First-principles data

Task: estimate the HISS result for TiV$_{5}$ (P2/m) (remark: doubtful: it relaxed to a cell whose proportions differ from the given one's by over 8%).
Answer: calculated energy gap 0.00 eV

Q: What does HISS+SOC give for the (001) face of PbVO$_{3}$Cl (Pnma) (3.6 Å thick layer)?
A: The calculated energy gap is 3.86 eV.
In the lab, bulk PbVO3Cl (Pnma) shows a band gap of 2.25 eV (powder, diffuse reflectance).